When Al$_2$CuSe$_4$ (101) [I$\bar{4}$2m] (14.3 Å slab) is calculated with PBEsol+DMFT, the maximum PM-phase persistent d-shell moment is 0.032 μ_B, the largest equal-time local magnetic moment of any d shell is 0.334 μ_B and the mass enhancement m*/m is 1.002.
We ran HSE06 on a Sn substitutional on Pb (Sn$_{\mathrm{Pb}}$) in Cl$_6$CsInPb [P312] (substituted fraction x = 1/6) and found that its theoretical maximum gap around the Fermi energy is 3.796 eV and its theoretical energy gap between occupied and unoccupied states is 3.796 eV.
When the (11-20) surface of Ni2CuAl2 [P3m1] (5.9 Å film) is calculated with r2SCAN, the work function φ is 4.68 eV.
We ran MACE-MPA-0 (machine-learned potential) on a neutral Hf-site vacancy (V$_{\mathrm{Hf}}$) in Hf$_6$N$_8$Sc [Fm$\bar{3}$m] (30 atoms per supercell, pure elements as reference) and found that its ΔE$_f$ is 4.41 eV.
We ran GAM on a neutral Pt vacancy in a sheet of SnPt2O6 (27-atom cell) (remark: doubtful: the moment doesn't fit the electron count, so bands are partly filled on this k-mesh) and found that its total spin magnetic moment of the cell is 0.674 μ_B and its maximum spin magnetic moment on a single atom is 0.121 μ_B.
We ran LDA on As substituting for S (site 4 of 4) in TaW3S8 [Imm2] (1 in 16) and found that its DOS near E$_F$ (about ±0.4 eV) is 0.288 states/eV per atom.
We ran LDA on As$_6$Mn$_4$S$_3$ [R3m] (remark: doubtful: the average over energy may be far from the value at the Fermi level itself, and can even change the other way) and found that its DOS near E$_F$ (about ±0.4 eV) is 0.359 states/eV per atom.
We ran HSE03+SOC on GeSc$_2$Te$_4$ (001) [P$\bar{1}$] (12.8 Å slab) and found that its ionization energy is 5.12 eV.
When a Ga substitutional on Al (Ga$_{\mathrm{Al}}$) (site 4 of 4) in Al$_7$Ni$_4$Pt$_3$ [P4/mmm] (doped with 7.14% gallium) is calculated with r2SCAN+rVV10, the DOS near E$_F$ (about ±0.4 eV) is 0.378 states/eV per atom.
We ran BLYP on Sc2Pd3Au4 [C2/m] and found that its theoretical bandgap energy is 0.00 eV.
We ran HSE06 on BiCa$_2$O$_7$Sb [Imma] and found that its enthalpy of formation is -1.95 eV per atom.
We ran r2SCAN on a Bi substitutional on vanadium (Bi$_{\mathrm{V}}$) in O$_4$TiV [Pmc2$_1$] (substituted fraction x = 1/4) and found that its total spin magnetic moment of the cell is 2 μ_B and its maximum spin magnetic moment on a single atom is 0.710 μ_B.
We ran PBEsol on GdTaO4 [P2/c] and found that its lattice constant a is 5.149 Å, its lattice parameter b is 5.474 Å, its c is 5.331 Å, its mass density is 8.956 g/cm³, its mean nearest-neighbor separation is 1.981 Å and its β (conventional cell) is 96.95 degrees. Experiment gives it a = 5.17 Å (on the paper's own axes).
We ran sX-LDA on chalcopyrite BCuS$_2$ and found that its theoretical maximum gap around the Fermi energy is 2.726 eV and its theoretical energy gap between occupied and unoccupied states is 2.726 eV. Experiment gives BCuS2 (I-42d) an optical gap of 3.61 eV (at an unstated temperature, by diffuse reflectance, on a powder).
When a neutral O-site vacancy (V$_{\mathrm{O}}$) (3-fold site) in MnO$_4$W [Cmcm] (36 atoms per supercell, pure elements as reference) is calculated with HSE06 (remark: not the ground state), the ΔE$_f$ is 5.33 eV.
When AgIn$_4$Rh$_5$ [P4/mmm] is calculated with PBEsol, the DOS near E$_F$ (about ±0.2 eV) is 0.385 states/eV per atom, the G$_{VRH}$ is 66.26 GPa, the Young's modulus (Voigt–Reuss–Hill average) is 176.4 GPa, the C$_{11}$ is 222.5 GPa, the C$_{12}$ is 153.5 GPa and the C$_{13}$ is 146.3 GPa.
When AlGa$_2$In$_3$P$_6$ [Cm] is calculated with r2SCAN (remark: doubtful), the electron band mass is 0.14 m₀.
We ran r2SCAN+D3(BJ) on MgYZn$_4$ [P6/mmm] and found that its DOS near E$_F$ (about ±0.4 eV) is 0.443 states/eV per atom.
When FePdSb$_4$ (010) [P2$_1$/c] (12.7 Å slab) is calculated with r2SCAN+rVV10 (remark: doubtful: the cells may differ in a second way, such as a distortion that only some of them made, so their differences needn't come from the stated change), the surface energy σ is 0.82 J/m^2.
We ran rVV10 on a two-dimensional structure of CoPt$_3$Se$_8$ [R$\bar{3}$m] (1-layer slab) and found that its work function φ is 5.66 eV.
We ran r2SCAN on SrCaInN [Cmcm] and found that its volume is 24.4 Å3/atom.
We ran HISS+SOC on the (010) surface of Ag2Se [Pnma] (4.8 Å film) and found that its theoretical bandgap energy is 3.23 eV. Experiment gives bulk Ag2Se (β, orthorhombic, P212121) a band gap of 0.15 eV (bulk).
When Sr2MgIr3Sb4 [P-4m2] is calculated with r2SCAN, the DOS near E$_F$ (about ±0.4 eV) is 0.480 states/eV per atom.
We ran HSE06@PBE on AuO$_2$Y [P6$_3$/mmc] and found that its theoretical maximum gap around the Fermi energy is 3.485 eV and its theoretical energy gap between occupied and unoccupied states is 3.485 eV.